SOGGA11 predicts that Ge3SiSn2 in Imm2 (remark: doubtful: it includes the strain energy of another functional's geometry) has an enthalpy of formation of 0.08 eV per atom.
WC gives AgAuCs2S4Ti in C222 (at 1 GPa) a mean atomic volume of 25.9 A^3/atom.
PBEsol gives CaV2O6 in C2/m a Voigt–Reuss–Hill shear modulus of 25.51 GPa, a Young's modulus E in the Hill approximation of 56.76 GPa, an isotropic Poisson ratio (VRH) of 0.112, a longitudinal wave velocity of the polycrystalline aggregate of 4.407 km/s and a polycrystalline shear wave velocity of 2.913 km/s.
r2SCAN gives CuSiZr in P-6m2 an enthalpy of formation of -0.67 eV per atom.
PBEsol predicts that B2MoNb in Amm2 has a compression modulus of 302 GPa.
M06-SX predicts that trisilver arsenate (Ag3AsO4) in P-43n has a calculated energy band gap of 1.55 eV. As measured, Ag3AsO4 (P-43n) has a band gap of 1.55 eV (powder, diffuse reflectance).
HSE06 gives AuIn2 in C2/c a mean atomic volume of 22.3 A^3/atom. Experimentally, AuIn2 (Fm-3m) has a volume of 22.91 Å³/atom (diffraction).
PBEsol predicts that AsCaMgPSr in Cmc2_1 has a mean atomic volume of 24.9 A^3/atom.
B3PW91 gives ordered In0.75Al0.25Sb0.75As0.25 in Cm (-1.5% uniaxial strain along [100], other dimensions held) a calculated energy band gap of 0.96 eV.
HSE06 gives NbNiPt in C2/c (+4.5% biaxial strain in the (001) plane) a mean atomic volume of 15.1 A^3/atom.
Stillinger-Weber (force field) predicts that ordered ZnS0.4Se0.2Te0.4 in Cm has a compression modulus of 84 GPa.
HSE06 predicts that Sr2AgSb in R-3m has a crystal density of 5.319 g/cm^3, an average nearest-neighbor distance ⟨d_NN⟩ of 3.449 Å, a unit cell dimension a of 5.633 Å, a unit-cell parameter c of 13.80 Å and a mean Sb-site bond distance (CN = 6) of 3.449 Å.